{"compound": "NaCm2F8", "space_group": "No. 12", "method": "HSE06", "calculated band gap [eV]": 0.0}
{"compound": "CaAg2Ge", "space_group": "No. 36", "method": "r²SCAN", "calculated band gap [eV]": 0.0}
{"compound": "C14H11Cl3N4O2", "space_group": "P-1", "method": "r2SCAN+rVV10", "calculated band gap [eV]": 3.5}
{"compound": "Sr2YMn2GaO7", "space_group": "Ima2", "method": "HSE06", "calculated band gap [eV]": 2.2}
{"compound": "In5Sn", "space_group": "No. 12", "method": "r²SCAN", "calculated band gap [eV]": 0.0}
{"compound": "HfZrCo", "space_group": "No. 70", "method": "r²SCAN", "calculated band gap [eV]": 0.0}
{"compound": "Am4S7", "space_group": "No. 111", "method": "HSE06", "calculated band gap [eV]": 0.0}
{"compound": "Tl3MnCl5", "space_group": "No. 140", "method": "r2SCAN+U+rVV10", "calculated band gap [eV]": 3.4}
{"compound": "Rb2UZr2Se6", "space_group": "C2/m", "method": "HSE06", "calculated band gap [eV]": 0.0}
{"compound": "MnV5Cl12", "space_group": "No. 12", "method": "HSE06", "calculated band gap [eV]": 3.9}
{"compound": "zircon-type ScPO4", "space_group": "I41/amd", "method": "GW (G0W0@r2SCAN)", "calculated band gap [eV]": 8.0, "measured": "optical gap = 7.5 eV (powder, exciton peak in VUV luminescence excitation spectrum)"}
{"compound": "C12H19N3O5", "space_group": "C2", "method": "HSE06", "calculated band gap [eV]": 4.8}
{"compound": "BaNi2Sb2", "space_group": "No. 11", "method": "HSE06", "calculated band gap [eV]": 0.0}
{"compound": "FeMoO4", "space_group": "No. 5", "method": "HSE06", "calculated band gap [eV]": 1.5}
{"compound": "Tl3PmEr2Se6", "space_group": "C2/m", "method": "HSE06", "remark": "4f levels left out", "calculated band gap [eV]": 1.7}
{"compound": "Sr4MgIn3", "space_group": "No. 166", "method": "r²SCAN", "calculated band gap [eV]": 0.0}
{"compound": "C17H14O3S2", "space_group": "No. 2", "method": "HSE06", "calculated band gap [eV]": 3.6}
{"compound": "Egyptian blue (CaCuSi4O10)", "method": "HSE06", "calculated band gap [eV]": 4.7}
{"compound": "Co2RhIr3", "space_group": "No. 166", "method": "r²SCAN", "calculated band gap [eV]": 0.0}
{"compound": "Ti5Fe7", "space_group": "No. 164", "method": "r²SCAN", "calculated band gap [eV]": 0.0}
{"compound": "CaLaAgFeO6", "space_group": "P1", "method": "HSE06", "calculated band gap [eV]": 1.1}
{"compound": "AcHgH2F8", "space_group": "No. 2", "method": "HSE06", "calculated band gap [eV]": 2.1}
{"compound": "LiAg2PaS4", "space_group": "No. 10", "method": "HSE06", "calculated band gap [eV]": 1.6}
{"compound": "Na2CuAs", "space_group": "Cmcm", "method": "HSE06", "calculated band gap [eV]": 1.3}
{"compound": "BaGeSe3", "space_group": "No. 64", "method": "HSE06", "calculated band gap [eV]": 1.7}
{"compound": "ScZrTaO6", "space_group": "No. 102", "method": "HSE06", "calculated band gap [eV]": 4.9}
{"compound": "MgRu2O6", "space_group": "P-31m", "method": "HSE06", "calculated band gap [eV]": 2.0}
{"compound": "Ca3Ag2Br8", "space_group": "C2/m", "method": "HSE06", "calculated band gap [eV]": 4.4}
{"compound": "YAgTeSe", "space_group": "Cmm2", "method": "HSE06", "calculated band gap [eV]": 1.4}
{"compound": "La2YPdPt2Sn3", "space_group": "No. 38", "method": "r²SCAN", "calculated band gap [eV]": 0.0}
{"compound": "CsBaPaS4", "space_group": "No. 107", "method": "HSE06", "calculated band gap [eV]": 2.1}
{"compound": "BaAu2SbSe4", "space_group": "No. 23", "method": "HSE06", "calculated band gap [eV]": 0.0}